Li2B2Se5 (C2/c): calculated and measured properties

Volume: calculated: the RPA on the volume (on r²SCAN's orbitals) 18.28 Å³/atom; r²SCAN+rVV10 18.28 Å³/atom; HSE06+D3 17.31 Å³/atom; r2SCAN 18.6 Å³/atom | measured: 18.25 Å³/atom (diffraction)